First-principles data

Within PET-MAD-S 1.6 (machine-learned potential), Ti6Ge2Ta (space group P-62m) is found to have a Hill shear modulus of 54.61 GPa, a Young's modulus (Voigt–Reuss–Hill average) of 142.1 GPa, a second-order elastic constant C11 of 202.9 GPa, a second-order elastic constant C12 of 90.77 GPa, a second-order elastic constant C13 of 93.88 GPa and a second-order elastic constant C33 of 132.8 GPa.
Within PET-OMat-S (machine-learned potential), Cd5SSe4 (space group I4/m) is found to have a Hill shear modulus of 30.30 GPa, a Young's modulus (Voigt–Reuss–Hill average) of 77.95 GPa, a second-order elastic constant C11 of 103.3 GPa, a second-order elastic constant C12 of 40.23 GPa, a second-order elastic constant C13 of 38.43 GPa and a second-order elastic constant C33 of 106.7 GPa.
Within PET-OMat-S (machine-learned potential), CeSb5 (space group C2/m) is found to have a Hill shear modulus of 20.13 GPa, a Young's modulus (Voigt–Reuss–Hill average) of 53.28 GPa, an ω_max(Γ) of the simulation cell of 145.3 1/cm, a ν (Hill average) of 0.323, a polycrystalline longitudinal sound velocity of 3.222 km/s and a transverse acoustic velocity vT in polycrystalline form of 1.646 km/s.
Ni2SnSb (space group P-6m2) was studied in PET-OMat-S (machine-learned potential), where its Hill shear modulus equals 45.45 GPa, its Young's modulus (Voigt–Reuss–Hill average) equals 120.2 GPa, its second-order elastic constant C11 equals 157.1 GPa, its second-order elastic constant C12 equals 98.48 GPa, its second-order elastic constant C13 equals 82.57 GPa and its second-order elastic constant C33 equals 178.0 GPa.
Mg2KAlTe4 (space group I-42m) was studied in SevenNet-0 (machine-learned potential) (remark: doubtful: it relaxed to a cell whose proportions differ from the given one's by over 8%), where its Hill shear modulus equals 4.98 GPa, its Young's modulus (Voigt–Reuss–Hill average) equals 14.05 GPa, its second-order elastic constant C11 equals 43.81 GPa, its second-order elastic constant C12 equals 26.96 GPa, its second-order elastic constant C13 equals 24.19 GPa and its second-order elastic constant C33 equals 24.02 GPa.
HgCa3O (space group Pm-3m) was studied in DFT (LDA) (remark: doubtful), where its Hill shear modulus equals 35.59 GPa, its Young's modulus (Voigt–Reuss–Hill average) equals 88.81 GPa, its second-order elastic constant C11 equals 92.20 GPa, its second-order elastic constant C12 equals 41.92 GPa, its ν (Hill average) equals 0.248 and its polycrystalline longitudinal sound velocity equals 4.481 km/s.
SnHgK2Se4 (space group I-42m) was studied in SevenNet-l3i5 (machine-learned potential), where its Hill shear modulus equals 6.70 GPa, its Young's modulus (Voigt–Reuss–Hill average) equals 17.77 GPa, its second-order elastic constant C11 equals 25.79 GPa, its second-order elastic constant C12 equals 12.75 GPa, its second-order elastic constant C13 equals 7.21 GPa and its second-order elastic constant C33 equals 50.43 GPa.
Ag3Pr2LaMg3 (space group Amm2) was studied in SevenNet-l3i5 (machine-learned potential), where its Hill shear modulus equals 10.12 GPa, its Young's modulus (Voigt–Reuss–Hill average) equals 28.42 GPa, its ν (Hill average) equals 0.405, its polycrystalline longitudinal sound velocity equals 3.308 km/s, its transverse acoustic velocity vT in polycrystalline form equals 1.324 km/s and its θD^el equals 150.5 K.
orthorhombic perovskite magnesium titanium trioxide (space group Pnma) was studied in MACE-MPA-0 (machine-learned potential), where its Hill shear modulus equals 104.7 GPa, its Young's modulus (Voigt–Reuss–Hill average) equals 264.4 GPa, its ν (Hill average) equals 0.263, its polycrystalline longitudinal sound velocity equals 9.092 km/s, its transverse acoustic velocity vT in polycrystalline form equals 5.157 km/s and its θD^el equals 788.7 K. Measurements on MgTiO3 (R-3) find a Debye temperature of 687 K (from elastic constants, from the density and sound velocities measured by Liebermann). Measurements on MgTiO3 (ilmenite structure, R-3) find a longitudinal speed of sound of 8.38 km/s (polycrystal) and a transverse speed of sound of 4.49 km/s (polycrystal).
Within DFT (PBEsol), KCs2AsF6 (space group Fm-3m) is found to have a Hill shear modulus of 16.33 GPa, a Young's modulus (Voigt–Reuss–Hill average) of 42.49 GPa, a second-order elastic constant C11 of 70.96 GPa, a second-order elastic constant C12 of 17.87 GPa and a second-order elastic constant C44 of 11.67 GPa.
BaPdSn2 (space group Cmcm) was studied in PET-MAD-S 1.6 (machine-learned potential), where its Hill shear modulus equals 17.08 GPa, its Young's modulus (Voigt–Reuss–Hill average) equals 45.95 GPa, its ν (Hill average) equals 0.345, its polycrystalline longitudinal sound velocity equals 3.175 km/s, its transverse acoustic velocity vT in polycrystalline form equals 1.542 km/s and its θD^el equals 170.3 K.
Within PET-OMat-S (machine-learned potential), Al4CoZnO8 (space group F-43m) is found to have a Hill shear modulus of 95.72 GPa, a Young's modulus (Voigt–Reuss–Hill average) of 245.7 GPa, a second-order elastic constant C11 of 271.0 GPa, a second-order elastic constant C12 of 148.3 GPa, a second-order elastic constant C44 of 129.0 GPa and a ν (Hill average) of 0.284.
Ir7Ni (space group I4/mmm) (fixed NiCu7 cell) was studied in MACE-MPA-0 (machine-learned potential), where its Hill shear modulus equals 364.3 GPa, its Young's modulus (Voigt–Reuss–Hill average) equals 961.6 GPa, its second-order elastic constant C11 equals 1296 GPa, its second-order elastic constant C12 equals 699.2 GPa, its second-order elastic constant C13 equals 684.5 GPa and its second-order elastic constant C33 equals 1268 GPa.
VNbCs2S4 (space group P-6m2) was studied in DFT (PBEsol), where its Hill shear modulus equals 46.85 GPa, its Young's modulus (Voigt–Reuss–Hill average) equals 116.0 GPa, its second-order elastic constant C11 equals 133.4 GPa, its second-order elastic constant C12 equals 47.95 GPa, its second-order elastic constant C13 equals 32.36 GPa and its second-order elastic constant C33 equals 171.3 GPa.
Zn3Pb2Mg2S7 (space group Cm) was studied in MACE-MPA-0 (machine-learned potential), where its Hill shear modulus equals 7.42 GPa, its Young's modulus (Voigt–Reuss–Hill average) equals 21.01 GPa, its ν (Hill average) equals 0.416, its polycrystalline longitudinal sound velocity equals 3.476 km/s, its transverse acoustic velocity vT in polycrystalline form equals 1.320 km/s and its θD^el equals 153.3 K.
Pt5Fe (space group C2/m) was studied in PET-OMat-S (machine-learned potential), where its Hill shear modulus equals 69.47 GPa, its Young's modulus (Voigt–Reuss–Hill average) equals 183.0 GPa, its ν (Hill average) equals 0.317, its polycrystalline longitudinal sound velocity equals 3.710 km/s, its transverse acoustic velocity vT in polycrystalline form equals 1.920 km/s and its θD^el equals 258.6 K.
Ni7W (space group P-6m2) was studied in EAM (force field), where its Hill shear modulus equals 29.26 GPa, its Young's modulus (Voigt–Reuss–Hill average) equals 83.17 GPa, its second-order elastic constant C11 equals 243.7 GPa, its second-order elastic constant C12 equals 229.7 GPa, its second-order elastic constant C13 equals 86.95 GPa and its second-order elastic constant C33 equals 298.1 GPa.
GaNiTlF6 (space group P312) was studied in CHGNet 0.3.0 (machine-learned potential), where its Hill shear modulus equals 9.77 GPa, its Young's modulus (Voigt–Reuss–Hill average) equals 26.73 GPa, its second-order elastic constant C11 equals 64.79 GPa, its second-order elastic constant C12 equals 38.36 GPa, its second-order elastic constant C13 equals 22.81 GPa and its second-order elastic constant C33 equals 33.63 GPa.
GaAlCuY (space group Cmc21) was studied in PET-OMat-S (machine-learned potential), where its Hill shear modulus equals 49.37 GPa, its Young's modulus (Voigt–Reuss–Hill average) equals 123.7 GPa, its ν (Hill average) equals 0.253, its polycrystalline longitudinal sound velocity equals 5.096 km/s, its transverse acoustic velocity vT in polycrystalline form equals 2.931 km/s and its θD^el equals 369.8 K.
MoRu2Co (space group Cmcm) was studied in MACE-MPA-0 (machine-learned potential), where its Hill shear modulus equals 134.3 GPa, its Young's modulus (Voigt–Reuss–Hill average) equals 346.3 GPa, its ν (Hill average) equals 0.289, its polycrystalline longitudinal sound velocity equals 6.413 km/s, its transverse acoustic velocity vT in polycrystalline form equals 3.493 km/s and its θD^el equals 487.6 K.
Within MACE-MPA-0 (machine-learned potential), AlCo5IrMo (space group Amm2) is found to have a Hill shear modulus of 87.13 GPa, a Young's modulus (Voigt–Reuss–Hill average) of 228.7 GPa, a ν (Hill average) of 0.312, a polycrystalline longitudinal sound velocity of 5.517 km/s, a transverse acoustic velocity vT in polycrystalline form of 2.883 km/s and a θD^el of 418.5 K.
Within MACE-MPA-0 (machine-learned potential), ZnHg2Cd2Te5 (space group I-4m2) is found to have a Hill shear modulus of 14.08 GPa, a Young's modulus (Voigt–Reuss–Hill average) of 37.46 GPa, a second-order elastic constant C11 of 59.74 GPa, a second-order elastic constant C12 of 17.91 GPa, a second-order elastic constant C13 of 31.51 GPa and a second-order elastic constant C33 of 49.45 GPa.
GaMnZrC (space group P-6m2) was studied in PET-OMat-S (machine-learned potential), where its Hill shear modulus equals 77.59 GPa, its Young's modulus (Voigt–Reuss–Hill average) equals 195.2 GPa, its second-order elastic constant C11 equals 232.4 GPa, its second-order elastic constant C12 equals 90.03 GPa, its second-order elastic constant C13 equals 88.08 GPa and its second-order elastic constant C33 equals 214.2 GPa.
Ag2CuFr3P2 (space group C2/m) was studied in PET-MAD-S 1.6 (machine-learned potential), where its Hill shear modulus equals 8.02 GPa, its Young's modulus (Voigt–Reuss–Hill average) equals 21.75 GPa, its ν (Hill average) equals 0.356, its polycrystalline longitudinal sound velocity equals 2.353 km/s, its transverse acoustic velocity vT in polycrystalline form equals 1.113 km/s and its θD^el equals 117.0 K.